SevenNet-0 (machine-learned potential) gives Sr2PbZrO6 [Fm-3m] (at 2.5 GPa) (remark: without LO-TO splitting) a highest phonon wavenumber at q = 0 (without LO–TO splitting) of 810 cm^-1.
HSE predicts that InMnO3 [P6_3/mmc] (under biaxial strain of -1.6% in the (0001) plane) (remark: not the ground state) has a maximum site-projected spin moment of 3.305 μ_B. Measurements on InMnO3 (P63cm) find an ordered moment of 3.25 μB (for Mn, at 1.5 K, by neutron diffraction, on a powder).
GFN1-xTB (tight binding) predicts that ordered Ge0.125Si0.875 [R3] has a V/N of 20 Å^3/atom.
GFN1-xTB (tight binding) gives Ga5NP3As [Cm] a bulk modulus B0 of 68 GPa.
GGA-PBE predicts that Co7Si4 [P-6m2] has an E_form of -0.4 eV per atom.
HSE gives SrMn2As2 [P-3m1] (remark: not the ground state) a maximum site-projected spin moment of 4.118 μ_B. As measured, SrMn2As2 (trigonal CaAl2Si2-type, P-3m1) has an ordered moment of 3.6 μB (for Mn, neutron diffraction).
GGA-PBE predicts that AgAlSSe [Cc] has a V/N of 23 Å^3/atom.
PET-OMat-S (machine-learned potential) gives Fe5Co3Mn2 [P4/mmm] a bulk modulus B0 of 194 GPa.
r²SCAN gives Ir2CoAl3 [C2/m] (-1.2% uniaxial strain along [010]) a density of states N(E) averaged over approximately EF ± 0.4 eV of 0.246 states/eV per atom, a spin polarization near the Fermi level of 45.96 % and a maximum site-projected spin moment of 0.756 μ_B.
GGA-PBEsol gives ordered CuAl0.5Ga0.5O2 [P-3m1] an isotropic shear modulus μ (Hill approximation) of 70.65 GPa, a Young's modulus (Voigt–Reuss–Hill average) of 186.7 GPa, a C11 of 267.9 GPa, a C12 of 82.52 GPa and a C13 of 102.5 GPa.
PBE+U predicts that Gd2CuAl12 [P4/nbm] has a maximum site-projected spin moment of 6.930 μ_B.
PBEsol+D3(BJ) gives Ga2AlSbAs2 [I-4m2] an E_form of -0.2 eV per atom.
GGA-PBEsol gives SrPbCl4 [R-3m] (remark: doubtful: it includes the strain energy of another functional's geometry) an E_form of -1.9 eV per atom.
r²SCAN predicts that Sr4IBr7 [Cm] has an E_form of -2.5 eV per atom.
PET-MAD-S 1.6 (machine-learned potential) predicts that Zr3Cu4Ge2 [P-62m] (+1% uniaxial strain parallel to [1-100]) has an E_strain of 0.655 meV per atom and a uniaxial stress σ (positive in tension) of 1.368 GPa.
DFT-LDA predicts that θ-TaN [P-6m2] (at 9 GPa) has a density of states N(E) averaged over approximately EF ± 0.2 eV of 0.037 states/eV per atom.
GGA-PBEsol gives beta-brass (CuZn) [Pm-3m] a density of states N(E) averaged over approximately EF ± 0.2 eV of 0.245 states/eV per atom and an avg. Fermi velocity vF of 13.52 10⁵ m/s.
GGA-PBEsol gives SnC2O6 [C2] (under +0.75% shear between [001] and [010]) a calculated lowest direct band-gap energy E_dir of 3.235 eV.
PET-OMat-S (machine-learned potential) predicts that hexagonal diamond Sn [P6_3/mmc] (remark: without LO-TO splitting) has a highest phonon wavenumber at q = 0 (without LO–TO splitting) of 180 cm^-1. In experiments on Sn (β-Sn, I41/amd), the highest zone-centre phonon is 126.6 cm⁻¹ (Γ5 mode, zero-pressure value of fit to pressure data, Raman spectroscopy).
PET-MAD-S 1.6 (machine-learned potential) predicts that α-Ti [P6_3/mmc] (under biaxial strain of +2.4% in the (0001) plane) has an E_strain of 12.78 meV per atom and an average in-plane stress (σxx + σyy)/2 (tensile > 0) of 4.795 GPa.
GGA-PBE predicts that CdNiO2 [R-3m] has a V/N of 11 Å^3/atom.
GGA-PBE predicts that MnCo2Pd5 [Pm] has a net magnetic moment μ of 1.1 μB per atom.
r²SCAN predicts that Ba2SrTi3O9 [P4/mmm] (-4.5% uniaxial strain parallel to [100]) has a c lattice constant of 12.05 Å, a mass density of 5.872 g/cm^3, a mean nearest-neighbour distance of 2.110 Å, a d_min(O–first shell) of 1.896 Å, a longest O bond length in the first coordination shell of 2.040 Å and an average strain perpendicular to the loading direction of 1.259 %.
GGA-PBEsol gives BaMo6S8 Chevrel phase a unit-cell edge length a of 9.156 Å, a c lattice constant of 11.73 Å, a mass density of 5.672 g/cm^3, a mean nearest-neighbour distance of 2.432 Å, a d_min(S–first shell) of 2.366 Å and a longest S bond length in the first coordination shell of 2.560 Å. Measurements on it find a = 9.31, c = 11.7 Å (rhombohedral, hexagonal axes).
GGA-PBEsol gives ordered Hf0.25Zr0.25Ti0.5S2 [Pmm2] a net magnetic moment μ of 0.0 μB per atom.
PBEsol+D3 predicts that CuGaO2 [R3m] has a density of states N(E) averaged over approximately EF ± 0.2 eV of 0.354 states/eV per atom.
PET-OMat-S (machine-learned potential) predicts that a nanosheet of GeSe (under an in-plane biaxial strain of -0.5%) has an E_strain of 0.388 meV per atom and an avg. in-plane σ2D (tension > 0) of -0.215 N/m.
GGA-PBE gives B3NP2 [P3m1] a transverse elastic wave velocity in the polycrystal of 6.896 km/s and a θD from elastic constants of 1056 K.
GGA-PBE gives BaLi2S2 [P-3m1] an E_form of -1.6 eV per atom.
rev-vdW-DF2 gives CoI2 [P-3m1] (under 2 GPa) a density of states N(E) averaged over approximately EF ± 0.2 eV of 0.729 states/eV per atom, an avg. Fermi velocity vF of 2.822 10⁵ m/s, a spin polarization near the Fermi level of 97.50 % and a maximum site-projected spin moment of 0.905 μ_B.
PET-OMat-S (machine-learned potential) predicts that YAl5N6 [P3m1] has a V/N of 12 Å^3/atom.
r²SCAN gives ordered Al0.5Ga0.5N [P3m1] (remark: without LO-TO splitting) a highest phonon wavenumber at q = 0 (without LO–TO splitting) of 720 cm^-1.